Formula & Symmetry & System & measured & Theory & Remark & Mean atomic volume [Å3/atom] \\
\hline
orthorhombic Bi2Se3 & Pnma, no. 62 & (001) biaxial strain, ε = +0.75% & unstrained Bi2Se3 (Pnma): volume 28.11 Å³/atom (diffraction) & GFN1-xTB (tight binding) & doubtful: it relaxed to a cell whose proportions differ from the given one's by over 8% & 25.3 \\
Zn2Pt3Ti & P4/mmm, no. 123 & - & - & r2SCAN-L & - & 14.9 \\
In4Fe3 & C2/m, no. 12 & at a pressure of 16 GPa & - & PBEsol & - & 15.7 \\
Ni5Ta & P4/mmm, no. 123 & - & - & PBEsol & - & 11.7 \\
InPd2RuMg3Ge2 & Amm2, no. 38 & - & - & PBEsol & - & 16.6 \\
BiHgSrNa & F-43m, no. 216 & (001) biaxial strain, ε = -1.5% & - & PBEsol & - & 28.9 \\
bixbyite In2O3 & Ia-3, no. 206 & (111) biaxial strain, ε = +1.5% & unstrained In2O3 (Ia-3): volume 12.94 Å³/atom (diffraction) & SevenNet-l3i5 (machine-learned potential) & - & 13.9 \\
BiLa3Se2 & P-3m1, no. 164 & at a pressure of 0.5 GPa & - & PET-OMat-S (machine-learned potential) & - & 30.8 \\
Ca4MgTe5 & R-3m & - & - & PET-OMat-S+D3(BJ) (machine-learned potential) & - & 29.9 \\
Cu3RuTi4 & Pmm2, no. 25 & - & - & PBEsol & - & 14.0 \\
Ni4IrW & F-43m, no. 216 & (001) biaxial strain, ε = -0.5% & - & PBEsol & - & 11.5 \\
Nb2CaS6 & C2/m, no. 12 & [100] axis strained uniaxially by -1% & - & PBEsol & - & 23.6 \\
Ru4Rh2NiAl7 & C2/m & at 3 GPa & - & PBEsol & - & 12.8 \\
GeBi2S2Te2 & Pmm2, no. 25 & at a pressure of 1 GPa & - & optB88-vdW & - & 30.9 \\
C10H16N2S2 & P-1, no. 2 & at a pressure of 1 GPa & - & PET-OMAD-S+D3(BJ) (machine-learned potential) & - & 8.6 \\
PdRuSc2 & Fm-3m, no. 225 & - & - & r2SCAN & - & 17.0 \\
IrHf3 & Pm-3n, no. 223 & - & - & MACE-MPA-0 (machine-learned potential) & - & 19.5 \\
In3P2Sb & I4/mmm & at 3 GPa & - & HISS & - & 22.0 \\
CuMoNbTi & Pmmm, no. 47 & - & - & r2SCAN & - & 15.5 \\
NiCo2HfSi5 & P3m1, no. 156 & [0001] axis strained uniaxially by +1.6% & - & MACE-MPA-0 (machine-learned potential) & - & 14.2 \\
S & I4/mmm, no. 139 & - & S (Fddd): volume 25.76 Å³/atom (298 K, diffraction) & LDA & - & 20.0 \\
Al4FeTi3 & P4/mmm, no. 123 & - & - & PBEsol & - & 14.7 \\
BaPdAgBiSb & Pma2 & - & - & PET-OMat-S (machine-learned potential) & - & 27.3 \\
CuCoNb2 & I4/mmm, no. 139 & - & - & HSE06 & - & 14.4 \\
Ti3TaC2Si2 & Pmm2, no. 25 & at a pressure of 3 GPa & - & PBEsol & - & 13.3 \\
GaBN2 & P-4m2, no. 115 & [110] axis strained uniaxially by +2% & - & r2SCAN & - & 8.5 \\
Zn3BeTeS3 & R3m, no. 160 & Cm ordering, 50% unlike pairs & - & r2SCAN & - & 20.2 \\
MnB & I4_1/amd, no. 141 & - & MnB (Pnma): volume 8.59 Å³/atom (300 K, diffraction) & HSE06 & doubtful & 8.8 \\
MoTa3N2 & P3m1, no. 156 & - & - & r2SCAN & - & 13.1 \\
Al3AgNiPtZr3 & P-6, no. 174 & - & - & MACE-MPA-0 (machine-learned potential) & - & 17.6 \\
Ba4Hf3Se10 & I4/mmm & - & - & PBEsol & - & 28.6 \\
C3H12AlN & R3m, no. 160 & - & - & rev-vdW-DF2 & - & 9.5 \\